First-principles data

Crystal & Symmetry & Case & measured & Method & Remark & Result \\
\hline
Al2AsSb & R3m & neutral Sb vacancy, 28-atom cell & - & LDA & doubtful & net spin moment of the cell 0.001 μB; largest spin moment on one atom 0.000 μB \\
ordered Zr$_{0.5}$Ti$_{0.5}$Si & Pmn2$_{1}$ & (010) face, film thickness 13.5 Å & - & PBE & - & mean distance to the nearest neighbour 2.523 Å; distance between the film's outermost nuclei 11.97 Å; shortest distance between two atoms 2.417 Å \\
Ga$_{7}$AsSb$_{6}$ & R3m & - & - & LDA & - & density of states within about 0.4 eV of the Fermi level 0.046 states/eV per atom \\
ordered Mg$_{0.8}$Cd$_{0.2}$Ag & P4/mmm & - & - & r²SCAN & - & lattice constant a 3.324 Å; lattice constant c 16.38 Å \\
Zn$_{2}$CdS$_{3}$ & P3m1 & substitutional Al on the Zn site (site 2 of 4), 1 of 12 replaced & - & PBE & - & substitution energy 0.60 eV \\
RuBiO$_{3}$ & R3c & substitutional Pb on the Bi site, 1 of 6 replaced & - & PBE & doubtful: it includes the strain energy of another functional's geometry & substitution energy -0.47 eV \\
AlTi & Pmmm & substitutional Ga on the Al site (next to 7 Al and 5 Ti), 1 of 12 replaced & - & PBEsol & - & density of states within about 0.4 eV of the Fermi level 0.978 states/eV per atom \\
MoW$_{2}$Si$_{6}$ & Immm & substitutional Ge on the Si site (next to 2 Mo, 5 Si and 3 W), 5.56% Ge doping & - & PBE & - & density of states within about 0.4 eV of the Fermi level 0.143 states/eV per atom \\
orthorhombic GeS & Pnma & sheet, 3 layers & GeS (Pnma): band gap = 1.6 eV (nanostructure, 60 layers, absorption edge) & optB86b-vdW & - & calculated band gap 1.49 eV \\
LaCoAl4 & Pmma & - & - & PBE & - & density of states within about 0.4 eV of the Fermi level 0.291 states/eV per atom \\
ZrSi$_{2}$ & - & slab model of the (110) surface, ≈7-Å-thick layer & - & r²SCAN & - & work function 3.08 eV \\
Cu4OSe & P-43m & Bi substituting for Se, 1 in 4 & - & LDA & - & substitution energy 1.65 eV \\
ordered Ga$_{0.5}$Al$_{0.5}$As & Pmn2$_{1}$ & (110) face, film thickness 7.2 Å & - & HSE06@PBE & - & electron affinity 3.62 eV \\
rock-salt NbC & Fm$\bar{3}$m & (001) face, film thickness 9.0 Å & - & PBE & - & density of states within about 0.2 eV of the Fermi level 0.392 states/eV per atom \\
PdRuSi$_{4}$ & R$\bar{3}$m & (11$\bar{2}$0) face, film thickness 6.0 Å & - & PBE & - & mean distance to the nearest neighbour 2.418 Å; distance between the film's outermost nuclei 4.090 Å; shortest distance between two atoms 2.378 Å \\
ordered Cd$_{0.5}$Zn$_{0.5}$O & P3m1 & (11$\bar{2}$0) face, film thickness 5.2 Å & - & PBE & - & ionization energy 5.79 eV \\
Al$_{3}$B$_{2}$P$_{2}$As$_{3}$ & R3m & substitutional O on the P site (next to 1 B), 1 of 6 replaced & - & LDA & - & calculated gap between filled and empty levels 0.000 eV \\
Ni2GeSi & - & (100) film, about 9 Å thick, with Pd for the outermost Ge & - & r²SCAN & - & density of states within about 0.2 eV of the Fermi level 0.486 states/eV per atom \\
Ba2ZnO3 & C2/c & (001) surface, 12.4 Å film & - & PBEsol & - & electron affinity 1.74 eV \\
In$_{2}$Ag$_{3}$Au$_{3}$ & P2 & - & - & r2SCAN+D3(BJ) & - & density of states within about 0.4 eV of the Fermi level 0.278 states/eV per atom \\
La2MnSb4 & P-4m2 & neutral Sb vacancy (site 2 of 3), 28-atom cell, from the pure elements & - & vdW-DF & doubtful: it includes the strain energy of another functional's geometry & formation energy 0.90 eV \\
bct C & I4/mmm & (101) surface, 10.8 Å film, hydrogen-capped & - & HSE06 & - & ionization energy 3.57 eV \\
ordered Sn$_{0.25}$Ge$_{0.125}$Si$_{0.625}$ & R3m & - & - & r²SCAN & - & density of states within about 0.4 eV of the Fermi level 0.042 states/eV per atom \\
V2AlC MAX phase & P63/mmc & neutral Al-on-V antisite, 32-atom cell, from the pure elements & - & PBEsol & - & formation energy 1.58 eV \\
MnP & Pnma & (001) face, film thickness 11.6 Å & - & PBEsol & doubtful & density of states within about 0.2 eV of the Fermi level 1.263 states/eV per atom \\
BiSb$_{3}$Se$_{3}$Te$_{3}$ & Cm & neutral native Te interstitial, 30 atoms per supercell, pure elements as reference & - & revPBE+D3 & - & formation energy 1.94 eV \\
ordered NbAs$_{0.25}$P$_{0.75}$ & Cc & substitutional S on the P site (site 2 of 3), 1 of 12 replaced & - & PBEsol & doubtful: it includes the strain energy of another functional's geometry & substitution energy -0.27 eV \\
β-Si3N4 & P63/m & (0001) surface, 4.4 Å film & - & LDA & - & ionization energy 6.04 eV \\
AlInPAs & Pmm2 & - & - & HSEsol & - & calculated band gap 1.18 eV \\
NiPtGeSi & P4mm & (110) face, film thickness 9.5 Å & - & PBEsol & - & mean distance to the nearest neighbour 2.349 Å; distance between the film's outermost nuclei 7.359 Å; shortest distance between two atoms 2.271 Å \\
Hf2SeSTe2 & - & 2D sheet & - & PET-OMAD-S (machine-learned potential) & doubtful: the cell and its end members may not have kept one structure & energy of mixing from HfSeTe and HfSTe as such sheets -1.006 meV/atom \\
HfSiTe & - & Br substituting for Te in a sheet, under +0.5% of biaxial strain in its plane, 1 in 8 & - & PBEsol & doubtful & substitution energy -0.53 eV \\